Calculated properties

GGA-PBEsol predicts that ilmenite NiTiO3 (space group R-3) (+4.5% uniaxial strain along [1-100], other dimensions held) (remark: not the ground state; without LO-TO splitting) has a top optical phonon of 626 cm-1. In experiments on unstrained NiTiO3 (R-3), the highest zone-centre phonon is 705 cm⁻¹ (powder, Raman spectroscopy).
r2SCAN+SOC gives ZnSc2Nb3 (space group P4/mmm) an energy of formation of 0.08 eV/atom.